Computed values

Q: What does DFT (r2SCAN) give for TaIrSn (F-43m, cubic)?
A: The calculated band gap is 1.17 eV.
As measured, it has an optical gap of 2.4 eV (diffuse reflectance).

Q: What does r2SCAN+rVV10 give for a (001)-oriented Cs2PdPt surface (Amm2, orthorhombic)?
A: The surface energy σ is 0.23 J/m².

Q: What does learned potential, on a structure that it relaxed and DFT didn't give for a (10-12)-oriented NiCu2Zn3 surface (P-3m1, trigonal)?
A: The MLIP adsorption energy E_ads of H at the MLIP-relaxed geometry is -0.32 eV, the energy of adsorption of CH3 from a machine-learning force field (MLFF) at the MLFF-relaxed geometry is 0.93 eV and the adsorption energy difference E_ads(H) − E_ads(CH3) from MLIP relaxations is -1.26 eV.

Task: estimate the DFT (r2SCAN) result for Si: the Si(001) surface with 1 Cl, 1 P and 4 H added, structure d32396.
Answer: energy change from the start -1.28 eV

Q: What does DFT (r2SCAN) give for Re2RuOs2 (Ama2, orthorhombic)?
A: The mass per unit volume is 20.04 g cm⁻³, the E_hull (compound itself excluded from the hull) is 8 meV per atom, the E_coh per atom is 7.61 eV per atom and the total density of states (TDOS) at E_F is 0.68 per eV per atom.

Q: What does hybrid DFT (HSE06) give for NaYPo2 (R-3m, rhombohedral)?
A: The calculated band gap is 1.54 eV.

Q: What does DFT (r2SCAN) give for Eu2YO4Br (R-3m)?
A: The mass per unit volume is 6.49 g cm⁻³, the E_hull (compound itself excluded from the hull) is 83 meV per atom and the E_coh per atom is 5.76 eV per atom.

Q: What does DFT (r2SCAN) give for a (10-10)-oriented Ba4PdPt3 surface (P-3m1, trigonal)?
A: The surface energy σ is 0.59 J/m².

Q: What does DFT (r2SCAN) give for Tl2CaO4 (Cmcm, orthorhombic)?
A: The V/N is 13.9 A^3/atom.
Experimentally, Tl2CaO4 (Cmcm) has a volume of 13.72 Å³/atom (diffraction).

Q: What does DFT (r2SCAN) give for Ho3Ni3C2 (Imm2, orthorhombic)?
A: The formation energy per atom is -0.39 eV per atom.

Task: estimate the DFT-PBE result for a (110)-oriented Y2Rh surface (I4/mcm, tetragonal).
Answer: WF 2.96 eV

Task: estimate the hybrid DFT (HSE06) result for Be9Te6Se2Br2 (P-4m2, tetragonal).
Answer: calculated smallest valence-to-conduction band separation at the same k-point 2.72 eV

Q: What does RPBE give for a (0001)-oriented Ni13Bi3As12 surface (R-3m, rhombohedral)?
A: The E_ads(H) from RPBE is 0.45 eV.

Q: What does DFT (r2SCAN) give for PdPBr (Cmcm, orthorhombic)?
A: The V/N is 22.5 A^3/atom.

Task: estimate the PET-MAD result for a (001)-oriented ThRu2As2 surface (I4/mmm, tetragonal).
Answer: MLIP molecular adsorption energy of N2 (MLIP-relaxed structures) -0.94 eV

Task: estimate the VASP (PBEsol with hybrid band edges) result for Cd-doped GaSe (10^17.68 cm⁻³) grown at 900 °C with an anion share of 0.77 (remark: in holes, at the solubility limit).
Answer: log10 of the doping limit in cm⁻³ 16.30

Q: What does DFT (r2SCAN) give for MgO: MgO with 2 B and 1 H added, and 2 Mg removed, in charge state +1, structure f6eee2?
A: The energy change from the start is -0.36 eV.

Q: What does DFT (r2SCAN) give for Ac2Cu2In (P4/mbm, tetragonal)?
A: The formation energy per atom is -0.32 eV per atom.

Task: estimate the DFT (r2SCAN) result for NaLiZnS2 (P3m1, trigonal).
Answer: V/N 18.2 A^3/atom

Task: estimate the DFT (r2SCAN) result for CoCuGa (P2/m, monoclinic).
Answer: V/N 11.7 A^3/atom

Task: estimate the r2SCAN+U, scaled to measurement result for Sr2ZnF6 (C2/c, monoclinic).
Answer: E_em(Mn²⁺) from r²SCAN+U 2.11 eV

Task: estimate the DFT-PBE result for RhZnGa (Fdd2, orthorhombic).
Answer: mass per unit volume 9.22 g cm⁻³, E_hull (compound itself excluded from the hull) 6 meV per atom, E_coh per atom 3.63 eV per atom and total density of states (TDOS) at E_F 0.21 per eV per atom

Q: What does RPBE give for a (001)-oriented Er2MgCo2 surface (Cmmm, orthorhombic)?
A: The DFT-RPBE adsorption energy E_ad of molecularly adsorbed N2 is -2.06 eV.

Q: What does rev-vdW-DF2 give for Y2GeI2 (R-3m, rhombohedral)?
A: The formation energy per atom is -1.29 eV per atom.